Computed values

Formula	Symmetry	System	Functional	Remark	Electron-phonon resistivity at 300 K [micro-ohm cm]	experiment
rock-salt columbium carbide	Fm-3m	+2% biaxial strain in the (110) plane	DFT-PBEsol	-	21.8	unstrained NbC (cubic, Fm-3m): resistivity 51 μΩ cm
BaSrAu2	P4/mmm	-	DFT-r2SCAN	-	22.2	-
tetragonal SrNiGaGe2	I4mm	on the lattice of SrNiSnGe2	DFT-PBEsol	-	23.1	-
Au3Cu	P4/mmm	-	DFT-PBEsol	-	2.9	Au3Cu (disordered fcc (A1), Fm-3m): resistivity 2.3 μΩ cm (298 K, phonon part only, residual resistivity subtracted)
trigonal La3Te2S	P-3m1	-	DFT-PBEsol	-	34.5	-
hexagonal elemental rhodium	P63/mmc	+2% biaxial strain in the (0001) plane, other dimensions held	DFT-r2SCAN	-	10.4	unstrained Rh (Fm-3m): resistivity 4.51 μΩ cm (293 K, cold worked)
monoclinic vanadium tetraphosphide	C2/m	-	DFT-r2SCAN	-	16.4	-
rhombohedral Y2Ru3Cu	R-3m	-	DFT-PBEsol	-	58.5	-
tetragonal LaRuIn5	P4/mmm	-	DFT-PBEsol	-	16.9	-
hexagonal Ta4GaC2As	P-6m2	on the lattice of Ta4SnC2As	DFT-r2SCAN	-	24.0	-
hexagonal TiNiC	P-62m	-	DFT-r2SCAN	doubtful	78.9	-
tetragonal Pd2Au	I4/mmm	-	DFT-PBEsol	-	7.3	-
orthorhombic Cu3Zn5	Cmmm	-	DFT-PBEsol	-	3.6	-
vanadium aluminium carbide MAX phase	P63/mmc	-	DFT-r2SCAN	-	19.0	resistivity 25 μΩ cm (300 K)
trigonal TaV2W3C3	P3m1	-	DFT-PBEsol	-	14.4	-
cubic VZn3	Pm-3m	-	DFT-r2SCAN	-	12.5	-
orthorhombic BaAuSn	Imm2	-	DFT-PBEsol	-	56.7	-
hexagonal NiCu	P-6m2	-	DFT-r2SCAN	-	4.2	-
cubic LuNi	Pm-3m	-	DFT-PBEsol	-	7.8	-
CuAg	Pmmn	-	DFT-PBEsol	-	2.9	-
tetragonal Hf2CN	I41/amd	-	DFT-PBEsol	-	10.9	-
hexagonal BaAgGe	P-6m2	-	DFT-PBEsol	doubtful: two programs disagree under PBEsol	79.2	-
La2AsSe	R-3m	-	DFT-r2SCAN	-	19.5	-
tetragonal Sr2CaInO	P4/mmm	-	DFT-PBEsol	-	47.0	-
trigonal MgLuNi2P2	P-3m1	-	DFT-PBEsol	-	18.9	-
MgRhZn	Imma	on the lattice of MgAgZn	DFT-PBEsol	-	23.9	-
hexagonal Ti2ZnAl3	P63/mmc	-	DFT-PBEsol	-	41.3	-
tetragonal Ti2Ru3PtAl2	P4/mmm	-	DFT-r2SCAN	-	19.7	-
orthorhombic WRu3	Pmm2	-	DFT-r2SCAN	-	16.8	-
tetragonal BaSr2Cu	P4mm	-	DFT-r2SCAN	-	41.0	-
trigonal SrYZn2Si2	P-3m1	-	DFT-PBEsol	-	44.0	-
cubic Ba2TiNbO6	Fm-3m	at 6 GPa	DFT-PBEsol	-	12.8	-